Simulation summary

NiSeS (space group #198), substitutional Pd on the Ni site, substitution level 1/8 | r2SCAN meta-GGA | energy of substitution: 0.14 eV
Au4Ga3Sn3 (space group #156), neutral antisite Ga on the Au sublattice (site 2 of 4), simulation box of 40 atoms | vdW-DF2 | DOS near E_F (about ±0.4 eV): 0.356 states/eV per atom
ZnMoO4 (space group #14) | r2SCAN meta-GGA | V/N: 26.1 A^3/atom [experiment: ZnMoO4 (P-1): volume 14.27 Å³/atom (diffraction)]
NbCo4Ag (space group #216), neutral antisite Nb on the Co sublattice, 24-atom host supercell, chemical potentials taken from the elemental phases | SevenNet-l3i5 (machine-learned potential) | E_form: 0.69 eV
chalcopyrite AgAlTe2, substitutional Cd on the Ag site, substitution level 1/8 | r2SCAN meta-GGA | lattice parameter a: 6.424 Å | c: 12.11 Å | average bond length at the dopant site (4 nearest neighbors): 2.880 Å | ΔV/V (per-atom volumes): 1.654 %
Ti2Ni (space group #227) | OFR2 | DOS near E_F (about ±0.4 eV): 1.329 states/eV per atom
Ba2CaMg3 (space group P4/mmm), neutral Ba vacancy, 24-atom cell, from the pure elements | GGA-PBEsol | E_form: 1.60 eV
Ge2PtSe2Te2, sheet | HSE06 hybrid DFT | ionization energy: 5.87 eV
HfMoWO9 (space group P4mm) | GGA-PBEsol | near-E_F spin polarization: -39.16 % | highest spin moment of any atom: 0.487 μ_B
Mg2Ir5AlB2 (space group #127), neutral antisite Mg on the Ir sublattice (4-fold site), simulation box of 40 atoms | r2SCAN meta-GGA | DOS near E_F (about ±0.4 eV): 0.235 states/eV per atom
NbAgGe2 (space group #129) | GGA-PBEsol | DOS near E_F (about ±0.4 eV): 0.308 states/eV per atom
EuOF (space group #166) | HSE06 hybrid DFT | highest spin moment of any atom: 5.906 μ_B